Calculated properties

Al5Pd4Sc15 in #160 | DFT-r2SCAN | shear modulus 37 GPa | Young's modulus 96 GPa
Ba2Cd2HNd2 in #115 | r²SCAN+rVV10 | shear modulus 13 GPa | Young's modulus 34 GPa
Hf5La3N10Y2 in #12 | DFT-r2SCAN | shear modulus 137 GPa | Young's modulus 336 GPa
Na2Ba2(O2)3 in P21/c | DFT-r2SCAN | shear modulus 29 GPa | Young's modulus 76 GPa
Sr4Hf3Si(BO3)8 in P-1 | r²SCAN+rVV10 | shear modulus 54 GPa | Young's modulus 141 GPa
IrNiZr in #194 | DFT-r2SCAN | shear modulus 71 GPa | Young's modulus 192 GPa
Au2Nb3Re in #10 | DFT-r2SCAN | shear modulus 48 GPa | Young's modulus 133 GPa
NbOI3 in C2 | r²SCAN+rVV10 | shear modulus 11 GPa | Young's modulus 27 GPa
AlB2Fe2 in #127 | DFT-r2SCAN | shear modulus 173 GPa | Young's modulus 424 GPa; vs experiment: AlB2Fe2 (Cmmm): shear modulus = 107.7 GPa (298 K, mechanical resonance), Young's modulus = 264.5 GPa (298 K, mechanical resonance)
ZnSc3GaAl2O10 in Cm | DFT-r2SCAN | shear modulus 87 GPa | Young's modulus 225 GPa
Hf3MnN5Sc in #160 | DFT-r2SCAN | shear modulus 133 GPa | Young's modulus 334 GPa
F2Mg3N2Nd6O2Se6 in #2 | DFT-r2SCAN | shear modulus 46 GPa | Young's modulus 118 GPa